Compound & Space group & System & Functional & Remark & Result & measured \\
\hline
EuGe2-type calcium disilicide & - & - & GGA-PBE & - & volume 21.6 Å³/atom & volume 22.25 Å³/atom (diffraction) \\
Pd₅La & P6/mmm & - & PET-OMat-S (machine-learned potential) & - & volume 18.8 Å³/atom & volume 17.97 Å³/atom (diffraction) \\
Pt6PbSb & P4/mmm & +0.75% uniaxial strain along [110] & GGA-PBE & - & lattice constant a 4.127 Å; lattice constant c 8.139 Å; density 17.96 g/cm³; mean distance to the nearest neighbour 2.869 Å; shortest distance from Pt to its first shell of neighbours 2.857 Å; longest distance from Pt to its first shell of neighbours 2.940 Å & - \\
PbGeBiAs & R3m & - & rev-vdW-DF2 & - & volume 29.0 Å³/atom & - \\
Cu₂SrSb₂ & P3̄m1 & - & optB88-vdW & - & volume 25.7 Å³/atom & - \\
Sn₄SeS₃ & Pm & - & DFT-LDA & - & mean electron effective mass 0.20 m_e & - \\
CaPb2 & P63/mmc & - & rSCAN & - & volume 32.4 Å³/atom & - \\
MgNaAs & P4/nmm & -2.25% equibiaxial strain in (001) & GGA-PBEsol & doubtful & static dielectric constant 15.7 & - \\
L12 FeNi₃ & Pm3̄m & fixed Ni₃Al cell & r²SCAN & - & density of states within about 0.2 eV of the Fermi level 0.600 states/eV per atom; spin polarisation near the Fermi level -56.32 %; largest spin moment on one atom 3.172 μB & unstrained FeNi3 (Pm-3m): ordered moment 2.75 μB (for Fe, neutron diffraction) \\
GeSi₂O₆ & C2 & under biaxial strain of +1.5% in the (001) plane, other dimensions fixed & GGA-PBE & - & calculated smallest direct gap 4.700 eV & - \\
Ba2OI2 & Cmmm & +2% uniaxial strain along [010] & GGA-PBE & - & energy relative to the unstrained cell 0.844 meV/atom; uniaxial stress, positive in tension 0.400 GPa & - \\
ZnCa₄O₅ & R3̄m & - & SevenNet-l3i5 (machine-learned potential) & - & bulk modulus 111 GPa & - \\
SnPb₄S₅ & Immm & shear strain of +2.25% between the [100] and [001] directions & PET-OMAD-S (machine-learned potential) & - & energy relative to the unstrained cell 2.534 meV/atom; shear stress 1.425 GPa & - \\
SiGe & R3m & +0.8% equibiaxial strain in (0001) & PET-MAD-S 1.6 (machine-learned potential) & - & volume 21.7 Å³/atom & - \\
Ge5HfN8 & Pm & - & vdW-DF-C09 & doubtful & hole mass (harmonic mean over directions) 1.414 m_e & - \\
full-Heusler SnCo₂V & - & - & DFT-LDA & doubtful: it includes the strain energy of another functional's geometry & formation energy -0.07 eV/atom & - \\
Cd3ZnSe4 & Pm & at 4 GPa & HSE06@PBE & - & calculated smallest direct gap 1.740 eV & - \\
LaAgF₄ & P6̄m2 & - & SevenNet-0 (machine-learned potential) & - & formation energy -2.92 eV/atom & - \\
PtW & P4/mmm & - & GGA-PBE & - & density of states within about 0.2 eV of the Fermi level 0.731 states/eV per atom; mean Fermi velocity 4.575 10⁵ m/s & - \\
V₂CO & R3̄m & -4.5% equibiaxial strain in (0001) & LAK & - & density of states within about 0.2 eV of the Fermi level 0.563 states/eV per atom; mean Fermi velocity 3.799 10⁵ m/s & - \\
MgSc4CdAl2 & R-3m & -1% biaxial strain in the (10-10) plane & DFT-LDA & - & strain normal to the (10-10) plane 0.625 % & - \\
GaAl₃Sb₂As₂ & Cmm2 & under biaxial strain of +3.6% in the (001) plane, other dimensions fixed & GGA-PBEsol & - & energy relative to the unstrained cell 26.26 meV/atom; mean in-plane stress, positive in tension 4.222 GPa & - \\
C11b Cr2Al & I4/mmm & - & GGA-PBE & - & lowest optical phonon at the zone centre (negative if imaginary) 212.5 cm⁻¹ & - \\
VPt₄Si₃ & Pm & - & GGA-PBE & - & density of states within about 0.2 eV of the Fermi level 0.571 states/eV per atom; spin polarisation near the Fermi level 23.86 %; largest spin moment on one atom 1.523 μB & - \\